DFT results

compound & space group & case & measured & method & remark & result \\
\hline
Ni₂V₄P₃(010) surface & Amm2 & d_slab = 5.2 Å & - & MS0 & doubtful & work function 3.91 eV \\
GeBi₂Te₄ & R3̄m & Ge-site Ta (TaGe), substituted fraction x = 1/4 & undoped GeBi2Te4 (R-3m): band gap 0.2 eV (0 K) & HSE06 & - & calculated widest gap near the Fermi level 0.448 eV; calculated gap between filled and empty levels 0.091 eV; net spin moment of the cell 3 μB; largest spin moment on one atom 1.825 μB \\
In₇P₄As₃ & R3m & In-site Zn (ZnIn) (site 1 of 7), substituted fraction x = 1/21 & - & EV93 & - & calculated widest gap near the Fermi level 0.530 eV; calculated gap between filled and empty levels 0.000 eV \\
Pd₄CaGe₂(001) surface & P4₂/mnm & d_slab = 7.7 Å & - & r²SCAN & - & density of states within about 0.2 eV of the Fermi level 0.438 states/eV per atom \\
Ag₂KRbTe₂ & P3̄m1 & - & - & MACE-MPA-0 (machine-learned potential) & - & shear modulus (Hill average) 11.99 GPa; Young's modulus (Hill average) 30.20 GPa; elastic constant C11 63.11 GPa; elastic constant C12 29.19 GPa; elastic constant C13 7.25 GPa; elastic constant C33 18.51 GPa \\
Ag₂Au₄Ca & I4/mmm & - & - & PBEsol & - & elastic constant C33 190.2 GPa; elastic constant C44 16.33 GPa; Poisson's ratio (Hill average) 0.389; longitudinal speed of sound in a polycrystal 3.368 km/s; transverse speed of sound in a polycrystal 1.433 km/s; elastic Debye temperature 180.9 K \\
InHf₅(101̄0) surface & P6̄2m & d_slab = 18.8 Å & - & PBEsol & - & density of states within about 0.2 eV of the Fermi level 1.004 states/eV per atom \\
ZnAg₁₁Ca & P1̄ & neutral Ag vacancy (VAg) (next to 9 Ag, 2 Ca and 1 Zn), 26-site supercell & - & r²SCAN & - & mean outward shift of the defect site's first shell of neighbours -0.035 Å; largest shift of a host atom 0.122 Å \\
Au₂Pd₃Cr & P2/m & - & - & HSE06 & - & density of states within about 0.4 eV of the Fermi level 0.307 states/eV per atom; largest spin moment on one atom 3.573 μB \\
Hg₂CuBS₄(100) surface & I4̄ & d_slab = 10.9 Å & - & r²SCAN & - & electron affinity 5.08 eV \\
IrLiK₃O₄ & C2/c & neutral Li vacancy (VLi), 36-atom supercell, referenced to the pure elements & - & r2SCAN+D3(BJ)-ATM & - & formation energy 3.37 eV \\
TiZrCSe & P6₃mc & neutral antisite Ti on the Zr sublattice (TiZr), 32-site supercell & - & HSE06 & - & density of states within about 0.4 eV of the Fermi level 0.231 states/eV per atom \\
Sr₂GeO₄ (strontium orthogermanate) & Fddd & (010) facet, d_slab = 7.8 Å & - & HISS & - & calculated band gap 4.73 eV \\
alpha-dimagnesium tricarbide & - & - & - & HSE12s & - & calculated band gap 2.41 eV \\
AlGa₂BAs₄(010) surface & Cm & d_slab = 7.7 Å & - & LDA & - & calculated band gap 0.82 eV \\
MoNi9Ga2 & P4/mmm & neutral Mo vacancy, 48-atom cell & - & BEEF-vdW & - & density of states within about 0.4 eV of the Fermi level 0.929 states/eV per atom; spin polarisation near the Fermi level -12.20 %; net spin moment of the cell 3.117 μB; largest spin moment on one atom 0.149 μB \\
Zn₂KCsAs₂ & P3̄m1 & - & - & r2SCAN+D4+SOC & - & hole mass (harmonic mean over directions) 0.115 m_e \\
In₅PdCa & P4/mmm & neutral Pd vacancy (VPd), 28-atom supercell, referenced to the pure elements & - & r²SCAN & - & formation energy 1.89 eV \\
HgCd₄S₃Te₂(010) surface & Cm & d_slab = 8.6 Å & - & BLYP & doubtful: it includes the strain energy of another functional's geometry & surface energy 0.21 J/m² \\
BaSrHfSe4 & Pm & - & - & GW (G0W0@PBE) & - & calculated band gap 3.27 eV \\
Y₂Ge₃ & Immm & - & - & BEEF-vdW & - & density of states within about 0.2 eV of the Fermi level 0.373 states/eV per atom \\
FeMn₂Ge & - & (110)-oriented slab, with a thickness of about 8 Å & - & r²SCAN & - & density of states within about 0.2 eV of the Fermi level 0.681 states/eV per atom; spin polarisation near the Fermi level 5.10 %; largest spin moment on one atom 3.531 μB \\
NaBrF₂ & P6₃/mmc & Br-site I (IBr), substituted fraction x = 1/8 & - & revTPSS & doubtful: it includes the strain energy of another functional's geometry & substitution energy -0.32 eV \\
B1 lead sulphide & - & - & a = 5.936 Å (galena) & PBEsol & - & lattice constant a 5.904 Å \\
Ag₄Zr(110) surface & I4/m & d_slab = 4.6 Å & - & r²SCAN & - & work function 4.28 eV \\
GaZn₃Sr & I4mm & neutral interstitial Zn (Znᵢ), 25-atom supercell, referenced to the pure elements & - & PBEsol & - & formation energy 1.23 eV \\
Ta₂TiZrSi₈ & Amm2 & neutral Ta vacancy (VTa), 36-atom supercell, referenced to the pure elements & - & PBEsol & doubtful: it relaxed to a cell whose proportions differ from the given one's by over 8% & formation energy 1.08 eV \\
Al₇As₄Sb₃ & Cm & - & Al7As4Sb3 (alloy, F-43m): band gap 1.64 eV (film, photocurrent spectrum) & TASK & - & calculated widest gap near the Fermi level 1.641 eV; calculated gap between filled and empty levels 1.641 eV \\
InK₄Cl₅ & I4/m & - & - & SCAN+rVV10 & doubtful: it includes the strain energy of another functional's geometry & formation energy -1.99 eV per atom \\
Ag2Al & C2/m & - & - & HSE06 & - & calculated band gap 0.00 eV \\
ZnIr₄Nb₃ & P4/mmm & Ir-site Ni (NiIr) (next to 4 Ir and 8 Nb), substituted fraction x = 1/16 & - & r²SCAN & - & density of states within about 0.4 eV of the Fermi level 0.740 states/eV per atom \\
C14 Laves phase Tc₂Sc(101̄0) surface & P6₃/mmc & d_slab = 4.5 Å & - & LDA & doubtful: it includes the strain energy of another functional's geometry & surface energy 2.73 J/m² \\